Computed values

formula & space group & system & functional & remark & result & experiment \\
\hline
HfZrV2Sn2 & Cmcm & - & GGA-PBEsol & doubtful: the cell and its end members may not have kept one structure & mixing enthalpy with respect to I4/mmm HfVSn and I4/mmm ZrVSn 0.013 meV/atom & - \\
Sc3AgGa2 & P4/mmm & - & GGA-PBEsol & - & average DOS within approximately ±0.2 eV of the Fermi level 0.777 states/eV per atom; Hill-averaged shear modulus G$_{H}$ 27.51 GPa; isotropic Young's modulus in the Voigt–Reuss–Hill (VRH) scheme 74.71 GPa; C$_{11}$ 106.4 GPa; C$_{12}$ 69.44 GPa; C$_{13}$ 85.93 GPa & - \\
AlB$_{3}$N$_{4}$ & P$\bar{4}$3m & [110] axis strained uniaxially by -1.5% & PBEsol on HSE06 bands + SOC & - & electron mobility averaged over all directions at 300 K 883.2 cm2/V·s; electron mobility μ$_{e}$ in the loading direction at T = 300 K 761.4 cm2/V·s; average electron mobility perpendicular to the stress at 300 K 944.1 cm2/V·s; p-type carrier mobility at 300 K (orientational average) 257.1 cm2/V·s; μ$_{p}$ (∥ stress, 300 K) 504.5 cm2/V·s; 300 K mobility of holes averaged over directions perpendicular to the stress 133.3 cm2/V·s & - \\
calcite CaCO$_{3}$ & - & - & r²SCAN & - & atomic volume 12.3 Å³/atom & volume = 12.26 Å³/atom (diffraction) \\
PbGe & Cm & - & HSE03 & - & atomic volume 29.9 Å³/atom & - \\
PtZn$_{2}$O$_{4}$ & Cmmm & - & r2SCAN+D3(BJ) & - & formation energy per atom -1.15 eV atom⁻¹ & - \\
ordered Zn$_{0.25}$Cd$_{0.75}$As$_{2}$ & P$\bar{3}$m1 & - & DFT-LDA & - & atomic volume 20.2 Å³/atom & - \\
Al$_{4}$In$_{2}$AgLi$_{5}$Se$_{12}$ & I$\bar{4}$ & - & r2SCAN+D3(BJ) & - & formation energy per atom -1.10 eV atom⁻¹ & - \\
HfTi2Au & P4/mmm & - & HISS & - & atomic volume 18.4 Å³/atom & - \\
TiNBr & R$\bar{3}$m & [11$\bar{2}$0] axis strained uniaxially by -2% & optB88-vdW & without LO-TO splitting & highest-frequency Γ mode without LO–TO splitting 608 cm⁻¹ & - \\
RhV$_{8}$ & I4/mmm & [001] axis strained uniaxially by -1.2% & GGA-PBEsol & without LO-TO splitting & highest-frequency Γ mode without LO–TO splitting 329 cm⁻¹ & - \\
Zn$_{4}$Au$_{2}$Rh & I4/mmm & - & OFR2 & - & formation energy per atom -0.28 eV atom⁻¹ & - \\
RhFrF$_{6}$ & R$\bar{3}$ & - & HSE & - & highest spin moment of any atom 1.201 Bohr magnetons & - \\
Ag$_{8}$Cr & I4/mmm & - & AM05 & - & total magnetic moment per atom 0.49 Bohr magnetons per atom & - \\
CsFrAt$_{2}$ & P4/mmm & (001)-plane biaxial strain: -1.6% & GGA-PBEsol & - & atomic volume 49.0 Å³/atom & - \\
Y$_{2}$Si$_{2}$S$_{7}$ & C2/m & - & GGA-PBEsol & - & atomic volume 23.7 Å³/atom & - \\
Mg2Al2S3Te2 & P-3m1 & at 4.5 GPa & HSE06+D3 & - & calculated band gap E$_{g}$ 2.68 eV & - \\
InS & R$\bar{3}$m & (0001)-plane biaxial strain: -1% & r2SCAN+D3(BJ) & - & energy relative to the unstrained structure 1.752 meV/atom; half-trace of the in-plane stress tensor (compression negative) -1.028 GPa & - \\
B20 RuGe & P2$_{1}$3 & - & r²SCAN & - & atomic volume 14.3 Å³/atom & - \\
Mg2CdZnO4 & R-3m & at 10 GPa & r²SCAN & - & calculated smallest valence-to-conduction band gap at the same k-point 2.648 eV & - \\
SnSb$_{4}$Se$_{7}$ & P$\bar{3}$m1 & - & DFT-LDA & doubtful: it includes the strain energy of another functional's geometry & formation energy per atom -0.27 eV atom⁻¹ & - \\
Ga$_{3}$ZnBa & I$\bar{4}$m2 & - & vdW-DF2 & - & formation energy per atom -0.45 eV atom⁻¹ & - \\
ordered Sn$_{0.125}$Ge$_{0.125}$Si$_{0.75}$ & Pm & shear strain of +2.25% between the [100] and [001] directions & GGA-PBEsol & without LO-TO splitting & highest-frequency Γ mode without LO–TO splitting 491 cm⁻¹ & - \\
TiFe4Au & F-43m & - & MACE-MPA-0 (machine-learned potential) & - & atomic volume 13.3 Å³/atom & - \\